Er2O2Se (P-3m1): theory against experiment

Lattice constant a
- calculated, DFT (PBEsol): 3.742 Å
- experiment: 3.792 Å (hexagonal La2O3 type)

Lattice constant c
- calculated, DFT (PBEsol): 6.813 Å
- experiment: 6.743 Å (diffraction)
- experiment: 6.736 Å (single crystal, 100 K, single-crystal X-ray diffraction)

Volume
- calculated, DFT (PBEsol): 16.52 Å³/atom
- calculated, MS-PBEl: 17.19 Å³/atom
- calculated, PET-OMat-S (machine-learned potential): 16.99 Å³/atom
- calculated, DFT (PBE): 16.97 Å³/atom
- calculated, DFT (r2SCAN): 16.61 Å³/atom
- calculated, hybrid DFT (HSE06): 16.64 Å³/atom
- experiment: 16.79 Å³/atom (diffraction)